First-principles data

Experimentally, unstrained NbS (P63/mmc) has a volume of 15.42 Å³/atom (diffraction).
Task: estimate the vdW-DF3-opt1 result for NiAs-type niobium monosulfide (No. 194) (under biaxial strain of +3% in the (10-10) plane).
Answer: volume 16 Å³/atom

As measured, InTe (Fm-3m) has a volume of 29.22 Å³/atom (diffraction).
Q: What does r2SCAN50 give for indium monotelluride (No. 71)?
A: The volume is 29 Å³/atom.

Q: What does DFT-LDA give for GaSn$_3$C$_3$N (No. 6)?
A: The volume is 14 Å³/atom.

Q: What does DFT-LDA give for CaSr$_2$As$_2$ (No. 164)?
A: The volume is 29 Å³/atom.

Task: estimate the PET-MAD-S 1.6 (machine-learned potential) result for HfNb$_2$C$_2$ (No. 166).
Answer: volume 13 Å³/atom

Q: What does DFT (PBEsol) give for Pt4Al3GaGe4 (P-43m)?
A: The volume is 17 Å³/atom.

Q: What does r2SCAN+rVV10 give for nitrogen (No. 194) ([11-20] axis strained uniaxially by +4.5%)?
A: The volume is 19 Å³/atom.

Q: What does HSE06+D3(BJ) give for YLu2F3Br6 (C2/m) (+0.5% uniaxial strain along [001])?
A: The volume is 27 Å³/atom.

Task: estimate the r2SCAN-L result for Ir$_3$Ga$_2$B (No. 25).
Answer: volume 13 Å³/atom

Task: estimate the BEEF-vdW result for La$_2$Ru$_3$Pt (No. 166).
Answer: volume 20 Å³/atom

As measured, unstrained LuAuGe (P63mc) has a volume of 19.68 Å³/atom (diffraction).
Task: estimate the DFT (PBEsol) result for LuAuGe (No. 186) ([1-100] axis strained uniaxially by -2%).
Answer: volume 19 Å³/atom

Q: What does hybrid DFT (HSE06) give for Ca$_6$PtAg (No. 38)?
A: The volume is 33 Å³/atom.

As measured, Mg2GeO4 (Fd-3m) has a volume of 10.01 Å³/atom (diffraction).
Task: estimate the DFT (PBEsol) result for magnesium orthogermanate (No. 164).
Answer: volume 11 Å³/atom

Task: estimate the PET-MAD-S 1.6 (machine-learned potential) result for WMo8 (I4/mmm) (+3.6% biaxial strain in the (100) plane).
Answer: volume 17 Å³/atom

Task: estimate the hybrid DFT (HSE06) result for BeGaAlTe$_4$ (No. 82) (under biaxial strain of +0.8% in the (001) plane).
Answer: volume 29 Å³/atom

Q: What does hybrid DFT (HSE06) give for MgHgZn$_2$Se$_4$ (No. 115) (under biaxial strain of -3% in the (001) plane)?
A: The volume is 25 Å³/atom.

Q: What does DFT (PBEsol) give for Ca$_2$Zn$_2$O$_2$SeTe (No. 156)?
A: The volume is 20 Å³/atom.

Q: What does DFT (PBEsol) give for Mg$_2$Sc$_6$Fe$_3$Co (No. 107)?
A: The volume is 17 Å³/atom.

Task: estimate the DFT (r2SCAN) result for TiWPtAl$_5$ (No. 25).
Answer: volume 15 Å³/atom

Task: estimate the HISS result for CaSn$_2$Se$_3$ (No. 139).
Answer: volume 27 Å³/atom

Task: estimate the PET-OMAD-S (machine-learned potential) result for AuGa$_4$AlSb$_6$ (No. 156).
Answer: volume 29 Å³/atom

Measurements on unstrained Ag (P63/mmc) find a volume of 18.04 Å³/atom (diffraction).
Task: estimate the optB88-vdW result for 4H hexagonal elemental silver (under biaxial strain of +2% in the (0001) plane).
Answer: volume 18 Å³/atom

Task: estimate the ωB97X result for BaLaNO (R3m) (+1.5% biaxial strain in the (10-10) plane).
Answer: volume 21 Å³/atom

Q: What does hybrid DFT (HSE06) give for Si$_5$C (No. 44) (under an applied pressure of 6 GPa)?
A: The volume is 16 Å³/atom.